First-principles data

MgCN2 (R-3m, no. 166) by GW (G0W0@HSE06) -> calculated band gap 6.96 eV
Pt3In2 (P63/mmc) by DFT (r2SCAN) -> density 14.35 g/cm³, energy above competing phases -34 meV/atom, cohesive energy 4.95 eV/atom, states at Fermi level 0.14 per eV per atom
Bi4V2O11 (P21/c, no. 14) by r2SCAN+U -> magnetic moment 0.00 μB per atom
TlOH·H2O (Cmc21) by rev-vdW-DF2 -> magnetic moment 0.00 μB per atom
BaCa2Cl6 (P-31m, no. 162) by DFT (r2SCAN) -> formation energy -2.78 eV per atom
Zr6ZnSn (Fm-3m, no. 225) by DFT (r2SCAN) -> formation energy -0.29 eV per atom
Cu2MnSiTe4 (I-42m, no. 121) by DFT (r2SCAN) -> magnetic moment 0.00 μB per atom
Sc3NiGe2 (Pnma, no. 62) by DFT (r2SCAN) -> shear modulus 54 GPa, Young's modulus 137 GPa
Cr2TiSe4 (Cm, no. 8) by DFT (r2SCAN) -> magnetic moment 1.14 μB per atom
monoclinic Cr5Te8 (C2/m), (11-1) surface by DFT (r2SCAN) -> surface energy 0.38 J/m²
beta-Na2UO4 (Pbca, no. 61) by hybrid DFT (HSE06) -> calculated band gap 4.04 eV
BaAg2S2 (P-3m1, no. 164) by r2SCAN+rVV10 -> bulk modulus 59 GPa
ordered Ga1.5Al0.5O3 (R-3, no. 148) by DFT (r2SCAN) -> bulk modulus 240 GPa
Fe6CoSi (R-3m, no. 166) by DFT (r2SCAN) -> magnetic moment 2.12 μB per atom
Li2BaTe2 (Pnma, no. 62) by DFT (r2SCAN) -> shear modulus 18 GPa, Young's modulus 44 GPa
Ti2GeO6 (Ibam, no. 72) by r2SCAN+U -> density 2.79 g/cm³, energy above competing phases 130 meV/atom
NaCu2TaSe4 (Ama2, no. 40) by r2SCANh -> volume 26.2 Å³ per atom
Y2GeAs (Cmcm) by DFT (r2SCAN) -> formation energy -1.38 eV per atom
A-site-ordered perovskite YCu3Mn4O12 (Im-3) by r2SCAN+U -> shear modulus 111 GPa, Young's modulus 286 GPa
zinc-blende CdS (F-43m, no. 216) by r2SCAN+rVV10 -> density 4.80 g/cm³, energy above competing phases -394 meV/atom, cohesive energy 2.97 eV/atom; vs lab value: density 4.82 g/cm³ (cubic); CdS (P63mc): cohesive energy 2.84 eV per atom (heats of formation)
Sc4GeS2 (I41/amd, no. 141) by DFT (r2SCAN) -> density 3.81 g/cm³, energy above competing phases 103 meV/atom, cohesive energy 5.16 eV/atom, states at Fermi level 0.60 per eV per atom
BaPd2Sn (P63/mmc) by r2SCAN+rVV10 -> bulk modulus 62 GPa
zinc-blende Ge0.5Si0.5 by hybrid DFT (HSE06) -> calculated band gap 1.10 eV; vs lab value: Ge0.5Si0.5 (alloy, amorphous): optical gap 1.45 eV (film, hydrogenated a-Si,Ge:H, about 50 at.% Ge, glow discharge, Tauc plot)
CuCd2InSe4 (I-42m, no. 121) by hybrid DFT (HSE06) -> calculated least direct gap 1.01 eV; vs lab value: CuCd2InSe4 (alloy, F-43m): band gap 1.05 eV